Simulation summary

Task: estimate the PBE0@PBE result for Mg5Zn3Se6Te2 (P1, #1) (P1 chemical order, 58% hetero-pairs).
Answer: computed direct gap Eg,dir 3.325 eV

Task: estimate the HSE06@PBE result for TlGaSTe (Pm, #6).
Answer: computed direct gap Eg,dir 0.843 eV

Task: estimate the LAK result for zircon-type yttrium(III) phosphate.
Answer: computed direct gap Eg,dir 6.974 eV
In the lab, YPO4 (I41/amd) shows an optical gap of 8.55 eV (powder, 7 K, exciton peak in VUV luminescence excitation spectrum).

Task: estimate the PBEsol result for TaVO5 (P21/m, #11) ((001) plane strained biaxially by +2.4%).
Answer: computed direct gap Eg,dir 1.771 eV

Q: What does HSE06 give for TiHfO4 (Cmmm, #65) (keeping the GeHfO4 lattice)?
A: The computed direct gap Eg,dir is 3.824 eV.

Q: What does LDA give for 2H-plumbous iodide (+3% biaxial (0001) strain at constant perpendicular cell length)?
A: The computed direct gap Eg,dir is 2.074 eV.
Experiment gives unstrained PbI2 (P-3m1) a band gap of 2.6 eV (300 K).

Q: What does HSE06 give for CuGaW2O8 (P2, #3) (sheared by +0.75% between the [001] and [010] axes)?
A: The computed direct gap Eg,dir is 1.370 eV.

Q: What does HSE06@PBE give for a sheet of In3Ga5Se8 (-2% biaxial strain in its plane)?
A: The computed direct gap Eg,dir is 3.085 eV.

Task: estimate the PBEsol result for Al2PAs (R3m, #160) (+2.25% biaxial (11-20) strain at constant perpendicular cell length).
Answer: computed direct gap Eg,dir 1.840 eV

Task: estimate the HSE06@PBE result for SiCO4 (P2, #3) (+4.5% biaxial (001) strain at constant perpendicular cell length).
Answer: computed direct gap Eg,dir 7.995 eV

Q: What does PBE give for SiGe (Pmma) (at 6 GPa)?
A: The computed direct gap Eg,dir is 0.505 eV.

Q: What does PBE give for potassium trichlorocadmate (KCdCl3) (Pm-3m, #221)?
A: The computed direct gap Eg,dir is 2.397 eV.